{"formula": "Rb4TiPtBr12", "sg": "P-3m1", "case": "+0.8% biaxial strain in the (0001) plane", "xc": "PBEsol", "V/N [Å3/atom]": 32.5}
{"formula": "CoIrSi2", "sg": "P21", "xc": "LDA", "V/N [Å3/atom]": 11.8}
{"formula": "Ba2SnPbO6", "sg": "P4/mmm", "xc": "WC", "V/N [Å3/atom]": 15.3}
{"formula": "CdMnSe2", "sg": "Pm", "xc": "PET-OMat-S (machine-learned potential)", "V/N [Å3/atom]": 27.8}
{"formula": "ordered Ge1.5Si1.5N4", "sg": "C2", "xc": "PET-OMat-S (machine-learned potential)", "V/N [Å3/atom]": 10.7}
{"formula": "ordered MoTiSi1.5Ge0.5", "sg": "Pm", "case": "+0.5% biaxial strain in the (001) plane", "xc": "PET-OMAD-S (machine-learned potential)", "V/N [Å3/atom]": 14.9}
{"formula": "ordered CdS0.5Te0.25Se0.25", "sg": "P1", "xc": "PBEsol", "V/N [Å3/atom]": 27.8}
{"formula": "CuInB2C2", "sg": "P-3m1", "xc": "PET-OMat-S (machine-learned potential)", "V/N [Å3/atom]": 10.6}
{"formula": "H3AlS3", "sg": "P212121", "xc": "PBE+D3(BJ)", "V/N [Å3/atom]": 13.6}
{"formula": "ε-Co3N", "xc": "SevenNet-0 (machine-learned potential)", "V/N [Å3/atom]": 9.8}
{"formula": "ordered Ta0.25Nb0.75N", "sg": "P-6m2", "xc": "PET-OMAD-S (machine-learned potential)", "V/N [Å3/atom]": 10.7}
{"formula": "Mo2SbS2", "sg": "P21/m", "xc": "PET-OMAD-S (machine-learned potential)", "V/N [Å3/atom]": 18.4, "experiment": "volume = 18.68 Å³/atom (diffraction)"}